Simulation summary

[PBE] monoclinic Ga2AlN2P (Cm), substitutional zinc impurity at the gallium site (Zn_Ga) (site 2 of 4), 1 out of 8: lattice constant a = 18.06 Å, b-axis lattice constant = 3.314 Å, unit-cell parameter c = 6.079 Å, doped-site bond distance d_avg, averaged over the 4 nearest neighbours = 2.181 Å, atomic volume change ΔΩ/Ω0 = -0.696 %
[BLYP] Ru, (0001) film, about 11 Å thick, with Ir for the outermost Ru: vacuum work function = 5.1 eV
[RPBE] lead chloride, substitutional tellurium impurity at the chlorine site (Te_Cl) in a sheet, doped with 4.17% tellurium: total spin moment per cell = 1 μ_B, maximum site-projected spin moment = 0.631 μ_B
[PBEsol] CaPbTe2, slab model of the (11-20) surface, approximately 9 Å thick, {110} in cubic notation: ionization potential (IP) = 4.7 eV
[PBEsol] tetragonal Y2GeMoS8 (I-4m2): lattice constant a = 8.904 Å, unit-cell parameter c = 7.337 Å, density = 3.442 g/cc, mean NN distance = 2.295 Å, mean interatomic distance between yttrium and its 8 nearest neighbouring atoms = 2.807 Å
[PBEsol] trigonal InGaAlN3 (P3m1), substitutional cadmium impurity at the indium site (Cd_In) (site 1 of 2), 1 out of 6: lattice constant a = 3.251 Å, unit-cell parameter c = 16.15 Å, doped-site bond distance d_avg, averaged over the 4 nearest neighbours = 2.177 Å, atomic volume change ΔΩ/Ω0 = -0.297 %
[HSEsol] TiSi2O6 (C222), neutral Ti vacancy, 36-atom cell: calculated gap between the highest occupied and lowest unoccupied levels = 2.445 eV, total spin moment per cell = 4 μ_B, maximum site-projected spin moment = 0.746 μ_B
[PBEsol] aluminum arsenide (110) surface, film 8.1 angstroms in thickness: surface energy σ = 0.8 J/m^2
[LDA] rhombohedral graphite (C) (R-3m), neutral C interstitial, 32-atom cell, from the pure elements (remark: doubtful: it includes the strain energy of another functional's geometry): E_form = 6.3 eV
[PBE] monoclinic RuCoNi (P2_1/m): density of states N(E) averaged over approximately EF ± 0.2 eV = 1.443 states/eV per atom, spin polarization around the Fermi energy = -16.63 %, maximum site-projected spin moment = 1.071 μ_B
[LDA] beta-silicon nitride (P6_3/m) (remark: doubtful: it includes the strain energy of another functional's geometry): formation energy from the elements = -1.5 eV atom⁻¹; vs measured: formation enthalpy -828 kJ/mol, or -1.226 eV/atom (powder, 298.15 K, fluorine combustion calorimetry)
[r2SCAN] tetragonal ScInN2 (P4/mmm), neutral scandium vacancy (V_Sc), simulation box of 32 atoms (remark: doubtful: the moment doesn't fit the electron count, so bands are partly filled on this k-mesh): total spin moment per cell = 2.71 μ_B, maximum site-projected spin moment = 0.289 μ_B